At the PBE+D3(BJ) level, Ga₄TeSe₂S (space group No. 156) (biaxial ε_∥ = -3%, (0001) plane) shows a minimum optical phonon frequency ω_min at the Γ point (imaginary modes negative) of 20.27 1/cm.
At the GGA-PBE level, MgCd2SeTe2 (space group Cm) shows a V/N of 33.6 Å³/atom.
At the r²SCAN level, NiAs-type barium monoxide (space group No. 194) (biaxial ε_∥ = +0.5%, (0001) plane) shows a total (electronic + ionic) dielectric constant of 24.2. When unstrained BaO (Fm-3m) is measured, the static permittivity is 34 (298 K).
According to GGA-PBEsol, LiAg2Ge (space group Fm-3m) has an electronic DOS in a window of about ±0.2 eV centered on the Fermi energy of 0.240 states/eV per atom, an average electron speed at the Fermi level of 10.50 10⁵ m/s, a polycrystalline shear modulus in the Voigt-Reuss-Hill approximation of 27.12 GPa, a Young's modulus (Voigt–Reuss–Hill average) of 73.15 GPa, a C11 of 92.07 GPa and a C12 of 74.91 GPa.
At the GGA-PBE level, FeNdSi (space group No. 129) shows an electronic DOS in a window of about ±0.2 eV centered on the Fermi energy of 1.689 states/eV per atom, a spin polarization near the Fermi level of 51.26 % and a largest local magnetic moment (spin contribution) of 3.073 μB.
At the GGA-PBE level, RuCoNiSi6 (space group P3m1) (-1% uniaxial strain along [11-20]) shows a cell length a of 3.864 Å, a cell length c of 9.625 Å, a ρ of 5.205 g/cm3, a mean NN distance of 2.334 Å, a shortest Ru–neighbor distance in the first coordination shell of 2.394 Å and a d_max from Ru to its first coordination shell of 2.517 Å.
At the GGA-PBEsol level, AlGa₃Ni₂La₂ (space group No. 38) (biaxial ε_∥ = -3%, (010) plane) shows a V/N of 18.6 Å³/atom.
At the B3PW91 level, ordered Si₀.₃₇₅Ge₀.₆₂₅ (space group No. 215) shows a calculated min. direct gap of 1.517 eV.
According to GGA-PBEsol, orthorhombic platinum silicide (at 12 gigapascals) (remark: without LO-TO splitting) has a highest-frequency Γ mode without LO–TO splitting of 431 1/cm.
According to EAM (force field), PtCoFe₂ (space group No. 47) has a K_0 of 170 GPa.
At the GGA-PBE level, Pt₃TiSi₃Ge (space group No. 6) (uniaxial [010] strain of +1%) shows a cell length a of 5.571 Å, a b lattice parameter of 3.666 Å, a cell length c of 6.276 Å, a ρ of 10.23 g/cm3, a mean NN distance of 2.467 Å and a shortest Pt–neighbor distance in the first coordination shell of 2.418 Å.
According to GGA-PBE, TaTiC₂ (space group No. 123) has a V/N of 10.6 Å³/atom.
At the HSE06@PBE level, TlGaSeTe (space group C2) shows a calculated min. direct gap of 0.998 eV.
At the r²SCAN level, an isolated sheet of lead dichloride (PbCl₂) shows an ionisation energy of 7.57 eV.
At the rVV10 level, ZnPbS₂ (space group No. 187) (remark: without LO-TO splitting) shows a highest-frequency Γ mode without LO–TO splitting of 325 1/cm.
At the GGA-PBEsol level, VHf₆SiC₄ (space group No. 187) (lattice fixed to that of Ti₆VSiC₄) shows an electronic DOS in a window of about ±0.4 eV centered on the Fermi energy of 0.426 states/eV per atom, a spin polarization near the Fermi level of 11.85 % and a largest local magnetic moment (spin contribution) of 0.612 μB.
According to GGA-PBEsol, K3Sb2Cl9 (space group P321) (+3% biaxial strain in the (0001) plane) has a reciprocal of the direction-averaged inverse hole effective mass of 0.767 m_0, a strain-induced change in total energy of 1.408 meV atom⁻¹ and an average in-plane stress (tensile positive) of 0.296 GPa.
At the LDA level, ordered InP₀.₇₅As₀.₂₅ (space group No. 121) shows a v_t (polycrystal) of 2.528 km/s and a Debye temperature from elastic constants of 285.2 K.
According to GGA-PBEsol, PdNiSi2 (space group P21) (+1% biaxial strain in the (010) plane) has an electronic DOS in a window of about ±0.2 eV centered on the Fermi energy of 0.341 states/eV per atom.
According to LDA, SnNbS₄ (space group No. 164) has a V/N of 19.6 Å³/atom.
According to revPBE, CeBrCl2 (space group Pm) has a largest local magnetic moment (spin contribution) of 0.945 μB.
At the GGA-PBE level, MnTe (space group Cmcm) shows an electronic DOS in a window of about ±0.4 eV centered on the Fermi energy of 0.609 states/eV per atom and a largest local magnetic moment (spin contribution) of 3.777 μB. As measured, MnTe (NiAs type, P63/mmc) has an ordered moment of 5 μB (for Mn).
At the GGA-PBE level, TaPb₂LuO₆ (space group No. 146) (lattice fixed to that of LaPb₂TaO₆) shows a mean NN distance of 2.142 Å and an avg. NN distance at the Lu site (6 neighbors) of 2.280 Å.
At the GGA-PBE level, ordered Ge₀.₅Si₀.₅O₂ (space group No. 5) shows a V/N of 16.1 Å³/atom.
At the SevenNet-l3i5 (machine-learned potential) level, In₅AlP₆ (space group No. 8) shows a minimum optical phonon frequency ω_min at the Γ point (imaginary modes negative) of 73.25 1/cm.
At the GGA-PBE level, aluminium hydride (AlH₃) (space group No. 167) (under biaxial strain of -2.4% in the (0001) plane, other dimensions fixed) shows a mean NN distance of 1.720 Å, a shortest Al–neighbor distance in the first coordination shell of 1.720 Å and a d_max from Al to its first coordination shell of 1.720 Å.
According to GGA-PBE, TaMg₇ (space group No. 225) has an E_form of 0.17 eV per atom.
At the r²SCAN level, sodium hydrogen selenate (NaHSeO₄) (space group No. 14) shows a cell length a of 5.255 Å, a b lattice parameter of 7.908 Å, a cell length c of 9.277 Å, a ρ of 3.095 g/cm3, a mean NN distance of 1.554 Å and an angle between the a and c axes of the conventional cell of 111.6 degrees. Experimentally, NaHSeO4 (P21/c) has a = 5.295, b = 7.873 Å (diffraction structure determination, on the paper's own axes).
According to HSE06@PBE, ordered BeI₁.₂₅Br₀.₇₅ (space group No. 1) (under biaxial strain of -1.5% in the (001) plane, other dimensions fixed) has a calculated band gap of 5.26 eV.
At the GGA-PBEsol level, MnAu (space group No. 221) (remark: not the ground state) shows a V/N of 15.7 Å³/atom.
According to GGA-PBE, CdPbTe₂ (space group No. 12) (biaxial ε_∥ = -0.5%, (001) plane) has a strain-induced change in total energy of 0.420 meV atom⁻¹ and an average in-plane stress (tensile positive) of -0.368 GPa.
At the LAK level, Al₄Sb₃Bi (space group No. 8) shows a calculated min. direct gap of 1.218 eV.